Computed values

formula, space group, method, bulk elastic modulus [GPa], measured
ZnSnSi2O7, C2, rigid-ion Morse (force field), 159, -
cubic Sn3Sr, #221, DFT (PBE), 41, -
HfZrO4, P-4m2, DFT (PBE), 171, -
rhombohedral antimony triselenide, -, optB88-vdW, 40, "Sb2Se3 (Pnma): bulk modulus 30 GPa (powder, pressure-volume equation of state)"